First-principles data

Experimentally, Cu2La (P6/mmm) has a volume of 20.76 Å³/atom (diffraction). Calculations on Cu2La (P6/mmm) with PET-MAD-S 1.6 (machine-learned potential) yield a volume of 20.4 Å³/atom. With SCAN, we obtain for ordered Sn0.25Ge0.375Si0.375 (R3m) a volume of 24.6 Å³/atom. With PBEsol, we obtain for MgPb3S4 (R-3m) an enthalpy of formation of -0.74 eV per atom. Calculations on Ru2ReYSi2 (Cmmm) with SCAN (remark: doubtful: it includes the strain energy of another functional's geometry) yield an enthalpy of formation of -0.57 eV per atom. Calculations on PrYAl4 (F-43m) (-2% biaxial strain in the (001) plane) with PBE (remark: doubtful: the cells may be in different spin or electronic states, so their differences needn't come from the stated change) yield a total magnetic moment per atom of 0.42 μB/atom. With PBEsol, we obtain for SnSiO4 (P21) a shortest Sn–X distance (X in the first shell) of 1.938 Å and a maximum first-shell Sn–neighbour separation r_max of 2.181 Å. Calculations on WSnO5 (I4mm) with PET-OMAD-S+D3(BJ) (machine-learned potential) yield a volume of 18.4 Å³/atom. Calculations on ordered Ba0.5Sr0.5ZrO3 (Amm2) (under biaxial strain of -1.5% in the (100) plane) with HSE06@PBE yield a computed direct band gap of 5.391 eV. With PBEsol, we obtain for Sn3GeSi2N8 (Pm) (+3% biaxial strain in the (001) plane) an a-axis lattice constant of 8.375 Å, a b-axis length of 3.266 Å, a lattice parameter c of 8.157 Å, a crystal density of 5.098 g cm⁻³, a mean NN distance of 1.851 Å and a shortest Sn–X distance (X in the first shell) of 1.982 Å. Calculations on HfTiB2 (Pmc21) (-3% biaxial strain in the (001) plane) with PBEsol yield a density of states within about 0.2 eV of the Fermi energy of 0.490 states/eV per atom, a strain energy of 32.43 meV/atom and a mean in-plane stress σ∥ (positive = tensile) of -15.62 GPa. With PBE+D3(BJ), we obtain for PtTe2 (P-3m1) a density of states within about 0.2 eV of the Fermi energy of 0.422 states/eV per atom, a mean Fermi speed of 5.999 10⁵ m/s, a G_Hill of 41.57 GPa, a Young's modulus (Voigt–Reuss–Hill average) of 105.0 GPa, an elastic stiffness constant C11 of 164.7 GPa and an elastic stiffness constant C12 of 55.56 GPa. Calculations on VInCs4P4 (I222) with r²SCAN yield a computed bandgap of 0.54 eV. With PBEsol, we obtain for VFeBa2O6 (Pmm2) (uniaxial strain ε = -2.4% along [100]) a total magnetic moment per atom of 0.38 μB/atom. With MS2, we obtain for Co6MoTa (P-6m2) (remark: doubtful: it includes the strain energy of another functional's geometry) an enthalpy of formation of -0.14 eV per atom. In experiments on unstrained BiSbO4 (C2/c), the static permittivity is 19.3 (powder, microwave dielectric measurement). Calculations on kyawthuite (BiSbO4) (C2/c) (+2% biaxial strain in the (001) plane) with PBEsol yield an ε(0) of 22.8. Calculations on a 2D slab of ordered AsSeBr0.25Cl0.25I0.5 (uniaxially strained by +2.25% along a shortest lattice vector, transverse dimensions unchanged) with PBE (remark: doubtful: the k-points may have missed a band edge, or a crossing of bands) yield an EA of 4.15 eV. Calculations on ordered Ba0.5Ca0.5RuO3 (Imm2) with AM05 yield an enthalpy of formation of -1.86 eV per atom. With PBEsol, we obtain for VNb4Ta3C4 (P3m1) an a-axis lattice constant of 3.081 Å, a lattice parameter c of 19.50 Å, a crystal density of 10.49 g cm⁻³ and a mean NN distance of 2.155 Å. Calculations on ordered In0.5Ga1.5O3 (Cm) (-3% strain along [001], no Poisson relaxation) with PBE yield a mean NN distance of 1.918 Å, a shortest In–X distance (X in the first shell) of 2.000 Å and a maximum first-shell In–neighbour separation r_max of 2.042 Å. With rev-vdW-DF2, we obtain for CsRbSbTlCl6 (F-43m) a harmonic average of the effective mass of holes over crystal directions of 0.149 m0. Calculations on Al2Ga3InP6 (P3m1) with PET-OMAD-S (machine-learned potential) yield an elastic stiffness constant C44 of 33.40 GPa, a Poisson's ratio (Hill) of 0.281, a HV (empirical estimate) of 5.950 GPa, a polycrystalline P-wave velocity of 5.908 km/s, an aggregate shear-wave velocity VS of 3.263 km/s and a θD from elastic constants of 391.9 K. In the lab, Ta2O5 (phase not stated) shows a band gap of 4.0 eV (n-type). With HSE06@PBE, we obtain for Ta2O5 (I4/mmm) a computed bandgap of 3.46 eV. Calculations on Ni5Pt (Pmmm) (uniaxial strain ε = -1% along [001]) with MEAM (force field) yield a volume of 11.6 Å³/atom. Calculations on BiSb3Se6 (R3m) (+2.25% shear strain between [1-100] and [0001]) with r²SCAN+D3(BJ) yield a strain energy of 0.910 meV/atom and a shearing stress (τ) of 0.485 GPa.